Q: What does PBEsol give for cubic LaAg2In [#225] (+2.25% equibiaxial strain in (110))?
A: The mean atomic volume is 22.9 Å3/atom.
Measurements on unstrained LaAg2In (Fm-3m) find a volume of 22.90 Å³/atom (diffraction).

Task: estimate the r2SCAN result for tetragonal ordered Al0.5In0.5 [#123].
Answer: formation enthalpy 0.20 eV atom⁻¹

Task: estimate the HSE06@PBE result for rhombohedral strontium nitride fluoride [#166].
Answer: computed band gap 2.46 eV

Task: estimate the PET-MAD-S 1.6 (machine-learned potential) result for Hf3CN2 [P6322] (+2.4% biaxial strain in the (0001) plane).
Answer: mean atomic volume 12.3 Å3/atom